DFT results

According to GFN1-xTB (tight binding), InN (P-6m2) has an energy relative to the wurtzite structure of 391.1 meV/atom.
At the DFT (PBEsol) level, LaTaN₂O (Fmmm) (uniaxially strained by +1% along [010]) shows an energy relative to the unstrained cell of 1.195 meV/atom and a uniaxial stress, positive in tension of 3.103 GPa.
According to r2SCAN meta-GGA, ordered Ga₀.₅Al₀.₅P (P3m1) has a lattice constant a of 3.855 Å, a lattice constant c of 6.349 Å, a density of 3.224 g/cm³, a mean distance to the nearest neighbour of 2.364 Å, a shortest distance from P to its first shell of neighbours of 2.363 Å and a longest distance from P to its first shell of neighbours of 2.380 Å.
According to MACE-MPA-0 (machine-learned potential), Zr2TiSiO8 (I-4m2) (-1% biaxial strain in the (001) plane) has a volume of 12 Å³ per atom.
According to DFT (PBEsol), YLuIn₂O₆ (I-42m) has a theoretical smallest direct gap of 1.736 eV.
At the DFT (PBEsol) level, Zr₃Si₃P₈ (P-6) (pressurized to 15 GPa) shows a density of states within about 0.4 eV of the Fermi level of 0.441 states/eV per atom.
At the DFT-LDA level, WPb₂ (P6₂22) (pressurized to 1.5 GPa) shows a density of states within about 0.2 eV of the Fermi level of 0.691 states/eV per atom.
According to DFT (PBE), ZnZrCSe (P3m1) has a density of 5.132 g/cm³, a mean distance to the nearest neighbour of 2.196 Å, a lattice constant a of 3.792 Å, a lattice constant c of 6.432 Å and a mean distance from the Zn site to its 3 nearest neighbours of 2.201 Å.
At the DFT-LDA level, half-Heusler LuNiSb (F-43m) (+1.2% biaxial strain in the (111) plane) shows a volume of 19 Å³ per atom. Measurements on unstrained LuNiSb (F-43m) find a volume of 20.04 Å³/atom (diffraction).
At the rev-vdW-DF2 level, ordered W₀.₅Mo₀.₅O₃ (Imma) (pressurized to 4.5 GPa) (remark: doubtful: the gap is so narrow that the bands may be crossed or inverted) shows a theoretical smallest direct gap of 0.085 eV.
According to DFT (PBEsol), CoPd2Pt (P2/m) (on the lattice of CoPd2Ni) has a magnetic moment of 0.7 μB per atom.
According to rev-vdW-DF2, CdGe2SiTe5 (P3m1) (-0.8% biaxial strain in the (0001) plane) has a strain normal to the (0001) plane of 1.550 %.
At the LDA+U level, Cu₂CoMnO₄ (I-4m2) ((001) in-plane biaxial strain of +1%) (remark: doubtful) shows a density of states within about 0.2 eV of the Fermi level of 0.535 states/eV per atom and a spin polarisation near the Fermi level of -37.12 %.
According to DFT (PBE), KLaHf₂O₆ (Fm-3m) (pressurized to 12 GPa) has a volume of 13 Å³ per atom.
At the PBE0@PBE level, AsSI (Pnma) (biaxially strained by +2% in the (001) plane, cell otherwise fixed) shows a theoretical smallest direct gap of 2.986 eV.
According to MACE-MPA-0 (machine-learned potential), Mo₅Ag (P2/m) (uniaxially strained by +2% along [001]) has a volume of 16 Å³ per atom.